orthorhombic NbBi2O6 (space group Pbca) (at 20 GPa) was studied in r²SCAN, where its atomic volume equals 11.5 Å3/atom. Experimentally, NbBi2O6 (Pbca) at ambient pressure has a volume of 13.63 Å³/atom (295 K, diffraction).